r2SCAN predicts that triclinic CuMnO3 [P-1] has a formation energy of -1.50 eV/atom.

r2SCAN predicts that MnFe2Ga3 [P4/mmm] has a formation energy of -0.13 eV/atom.

r2SCAN+rVV10 predicts that RbCN3H4 [Pnma] has a formation energy of -0.40 eV/atom.

r2SCAN predicts that cubic ScPt2In [Fm-3m] has a formation energy of -1.01 eV/atom.

r2SCAN predicts that monoclinic Fe8PdGa7Te8O48 [C2] has a formation energy of -1.41 eV/atom.

r2SCAN predicts that hexagonal YHf2N3 [P63/mmc] has a formation energy of -1.84 eV/atom.

r2SCAN predicts that hexagonal HfReSi [P-62m] has a formation energy of -0.84 eV/atom.

r2SCAN predicts that tetragonal HoNiSb2 [P4/nmm] has a formation energy of -0.74 eV/atom.

r2SCAN+rVV10 gives Au(SO3)Br [P-1] a formation energy of -0.64 eV/atom.

r2SCAN+rVV10 predicts that orthorhombic Na2AgP [Cmcm] has a formation energy of -0.41 eV/atom.

r2SCAN+rVV10 gives monoclinic Y5S7 [C2/m] a formation energy of -2.42 eV/atom.

r2SCAN predicts that Si54O [R-3m] (no spin) has a formation energy of -0.05 eV/atom.

r2SCAN gives ScNbSi [P4/nmm] a formation energy of -0.69 eV/atom.

r2SCAN+rVV10 gives rhombohedral Y2Te2Se [R-3m] a formation energy of -1.75 eV/atom.

r2SCAN+rVV10 gives monoclinic Sc3Bi2Te [C2/m] a formation energy of -1.02 eV/atom.

r2SCAN predicts that SmPd2Ga [Pnma] has a formation energy of -0.91 eV/atom.

r2SCAN gives orthorhombic platinum digermanide (PtGe2) [Cmce] a formation energy of -0.24 eV/atom.

r2SCAN predicts that orthorhombic LuNiGa2 [Cmcm] has a formation energy of -0.68 eV/atom.

r2SCAN gives tetragonal Mo20ZnB11 [P422] (spin polarisation off) a formation energy of -0.33 eV/atom.

r2SCANh gives spiroffite (Mn2Te3O8) a formation energy of -1.43 eV/atom.

r2SCAN+rVV10 predicts that monoclinic Ag2MgSnS4 [Pc] has a formation energy of -0.65 eV/atom.

r2SCAN predicts that ZnV2O6 [Pbcn] has a formation energy of -2.32 eV/atom.

r2SCAN+rVV10 predicts that 24R-silicon carbide has a formation energy of -0.32 eV/atom. Experimentally, SiC (cubic, beta, F-43m) has a formation enthalpy of -65.3 kJ/mol, or -0.338 eV/atom (298.15 K).

PBEsol predicts that orthorhombic YGa [Cmcm] has a formation energy of -0.70 eV/atom. In the lab, YGa (Cmcm) shows a formation enthalpy of -140 kJ/mol (powder, high-temperature direct synthesis calorimetry).

r2SCAN+U+rVV10 predicts that orthorhombic Al2VO5 [Cmcm] has a formation energy of -3.00 eV/atom.

r2SCAN predicts that hexagonal Sm2RuIr3 [P63/mmc] has a formation energy of -0.70 eV/atom.

rev-vdW-DF2 gives alpha-tin selenide [Pnma] a formation energy of -0.47 eV/atom. Experimentally, it has a formation enthalpy of -21.5 kcal/mol (298 K).

r2SCAN+rVV10 gives RbLi2PS4 [I-42m] a formation energy of -1.12 eV/atom.

r2SCAN gives tetragonal Ba2YFe3O8 [P4/mmm] a formation energy of -2.53 eV/atom.

r2SCAN+rVV10 predicts that monoclinic Al8As7N [C2] (spin polarisation off) has a formation energy of -0.65 eV/atom.

r2SCAN+rVV10 gives TiCoGa5 [P4/mmm] a formation energy of -0.34 eV/atom.

r2SCAN+rVV10 gives tetragonal In4SnSb4 [I4/m] a formation energy of 0.11 eV/atom.